Calculated properties

formula  space group  system  functional  remark  result  lab value
Cu12As4S13  I-43m  +1% biaxial strain in the (001) plane  PET-OMAD-S (machine-learned potential)  -  V/N 17.6 Å3/atom  unstrained Cu12As4S13 (I-43m): volume = 18.24 Å³/atom (diffraction)
tetragonal SnTiS$_4$  P$\bar{4}$m2, no. 115  -  GGA-PBEsol  doubtful  DOS near E$_F$ (about ±0.2 eV) 0.104 states/eV per atom  -
Pb2TiSnO6  P4/mmm  -  GGA-PBE  -  V/N 13.2 Å3/atom  -
monoclinic SnSi$_2$O$_6$  C2, no. 5  -2.25% (001) biaxial strain  GGA-PBEsol  -  ΔE vs. the undeformed cell 3.298 meV/atom; mean in-plane normal stress in the tension-positive convention -1.412 GPa  -
orthorhombic SnPbSSe  Pmm2, no. 25  -  r2SCAN meta-GGA  without LO-TO splitting  highest optical phonon frequency at Γ 176 cm-1  -
wurtzite BP  P6$_3$mc, no. 186  -  DFT-LDA  -  direction-averaged optical dielectric constant 9.157  BP (zincblende, F-43m): electronic permittivity = 8.6
Fe2GaAl  P4/mmm  -  GGA-PBE  -  density of states at the Fermi energy 1.127 states/eV per atom; average Fermi velocity 2.634 10⁵ m/s; spin polarisation near the Fermi level -76.41 %; G$_{VRH}$ 90.14 GPa; E$_{Hill}$ 231.1 GPa; largest on-site spin moment 0.747 μ_B  -
RbLuSe2  R-3m  +2.25% shear strain between [11-20] and [1-100]  HSE06@PBE  -  calculated band gap 2.85 eV  -
trigonal ordered Mg$_{0.5}$Zn$_{0.5}$Se  P3m1, no. 156  -  GGA-PBE  -  lowest optical-branch frequency at the BZ center (negative for an imaginary mode) 50.74 cm-1; direction-averaged optical dielectric constant 5.869; long-wavelength index of refraction (isotropic average) 2.423  -
Mo2O3Se3  Cmm2  at 4 GPa  r2SCAN meta-GGA  -  lattice constant a 7.304 angstrom; b lattice parameter 9.119 angstrom; c-axis lattice parameter 5.111 angstrom; ρ$_{calc}$ 4.652 g/cm3; average nearest-neighbor distance 2.023 angstrom; Mo-site bond distance averaged over the first neighbor shell 1.827 angstrom  -
hexagonal MoHfN$_2$  P$\bar{6}$m2, no. 187  at 9 GPa  GGA-PBE  -  calculated band gap 0.00 eV  -
NaLi3C2O6  C2/m  at 12 GPa  GGA-PBEsol  -  calculated E$_g$ (direct) 4.478 eV  -
orthorhombic SnTiBa$_2$O$_6$  Pmm2, no. 25  -  GGA-PBE  -  formation energy per atom -2.62 eV/atom  -
monoclinic CoCaSi$_2$O$_6$  C2/c, no. 15  ferromagnetic order  PBEsol+U  -  largest on-site spin moment 2.601 μ_B  CoCaSi2O6 (C2/c): ordered moment = 3.3 μB (for Co, neutron powder diffraction)
monoclinic Ti$_2$NiPt$_3$Si$_2$  Pm, no. 6  -  GGA-PBE  -  ρ$_{calc}$ 11.08 g/cm3; average nearest-neighbor distance 2.451 angstrom; lattice constant a 4.882 angstrom; b lattice parameter 4.417 angstrom; c-axis lattice parameter 5.531 angstrom; conventional-cell β 90.06 degrees  -
rhombohedral ScLaB$_2$S$_6$  R$\bar{3}$, no. 148  -  revTPSS  -  formation energy per atom -1.17 eV/atom  -
tetragonal NbInBa$_2$O$_6$  P4/mmm, no. 123  -  GGA-PBEsol  -  elastic constant C$_{44}$ 72.27 GPa; Voigt-Reuss-Hill Poisson ratio ν$_{VRH}$ 0.263; polycrystalline longitudinal elastic wave velocity v$_l$ 6.195 km/s; transverse acoustic velocity v$_T$ in polycrystalline form 3.511 km/s; Debye temperature from elastic constants 479.5 K  -
Zr3TiN4  Pm-3m  -  GGA-PBEsol  -  formation energy per atom -1.91 eV/atom  -
rhombohedral Mg$_2$GeSnO$_6$  R3, no. 146  -  r2SCAN meta-GGA  -  formation energy per atom -2.31 eV/atom  -
rhombohedral CrLa$_2$MgO$_6$  R$\bar{3}$, no. 148  -  GGA-PBE  -  V/N 12.0 Å3/atom  -
orthorhombic Sb$_2$CO$_5$  Imm2, no. 44  at 4.5 GPa  r2SCAN+D3(BJ)  -  calculated band gap 1.27 eV  -
rhombohedral AlAuHgO$_4$  R3m, no. 160  -  PBEsol+D3(BJ)  doubtful: it includes the strain energy of another functional's geometry  formation energy per atom -0.99 eV/atom  -
CoFe7N2  P4/mmm  -  GGA-PBE  -  magnetic moment 1.88 μ_B/atom  -
cubic TlAgScMg  F$\bar{4}$3m, no. 216  -  GGA-PBEsol  -  V/N 20.2 Å3/atom  -
α-Li$_3$N  -  +0.5% (0001) biaxial strain  SevenNet-l3i5+D3(BJ) (machine-learned potential)  -  ΔE vs. the undeformed cell 0.297 meV/atom; mean in-plane normal stress in the tension-positive convention 0.889 GPa  -
hexagonal ReB$_2$  P6$_3$/mmc, no. 194  at 2 GPa  r2SCAN meta-GGA  -  ΔV/V -0.561 %  -
monoclinic Pd$_2$Pt$_2$GeSi$_3$  Pm, no. 6  ε = -2.25% along [010], all other strain components zero  GGA-PBEsol  -  average nearest-neighbor distance 2.433 angstrom; min. Pt–1NN distance 2.401 angstrom; largest Pt–ligand distance in the first coordination shell 2.931 angstrom  -
rhombohedral InGaSbBi  R3m, no. 160  +3% (10$\bar{1}$0) biaxial strain, out-of-plane dimension fixed  GGA-PBEsol  -  DOS near E$_F$ (about ±0.2 eV) 0.125 states/eV per atom; mean in-plane normal stress in the tension-positive convention 2.508 GPa  -
tetragonal Cd$_4$YSbO$_4$  P4/mmm, no. 123  at 5 GPa  r2SCAN meta-GGA  -  calculated E$_g$ (direct) 0.489 eV  -
trigonal LuLaO$_3$  P3m1, no. 156  -  PBE0@PBE  -  calculated band gap 6.79 eV  LuLaO3 (perovskite, Pnma): optical gap = 5.6 eV
cubic Ga$_3$Y  Pm$\bar{3}$m, no. 221  lattice parameters set to YAl$_3$ values  GGA-PBEsol  -  bulk modulus 74 GPa  -
Cu3Au-type Pt$_3$Sc  -  -  DFT-LDA  -  V/N 15.1 Å3/atom  volume = 15.50 Å³/atom (diffraction)